First-principles data

GW (G0W0 from PBEsol) predicts that WZ aluminum arsenide (remark: doubtful: the k-points may have missed a band edge, or a crossing of bands) has a calculated bandgap of 2.33 eV. Experimentally, AlAs (F-43m) has a band gap of 2.15 eV (300 K).

rSCAN gives HfPtS$_{4}$ (P2/m) a calculated bandgap of 0.85 eV.

PBEsol gives CrTiCN (R3m) (+2% biaxial strain in the (0001) plane, other dimensions held) (remark: not the ground state) a calculated bandgap of 0.00 eV.

MS2 gives a sheet of Zr4S5Se3 a calculated bandgap of 0.96 eV.

PBE0@PBE gives ordered In$_{0.5}$Al$_{0.5}$P (R3m) (at 8 GPa) a calculated bandgap of 2.50 eV. In experiments on In0.5Al0.5P (zincblende random alloy, F-43m), the smallest direct gap is 2.6 eV (film, low-temperature optical absorption).

PBEsol gives AlH$_{3}$ (aluminum hydride) (R-3c) (-2.25% biaxial strain in the (10-10) plane) a calculated bandgap of 2.61 eV. Experiment gives unstrained AlH3 (R-3c) an optical gap of 3.72 eV (powder, UV-vis diffuse reflectance absorption edge).

HSE06 gives ordered Sn$_{0.3125}$Ge$_{0.0625}$Si$_{0.625}$ (P2) (+2% biaxial strain in the (100) plane) a calculated bandgap of 0.32 eV.

HSE06 gives ordered KTa$_{0.5}$Nb$_{0.5}$O$_{3}$ (P4/mmm) (+4.5% uniaxial strain along [100]) a calculated bandgap of 2.83 eV. Measurements on unstrained KTa0.5Nb0.5O3 (alloy) find a band gap of 3.6 eV.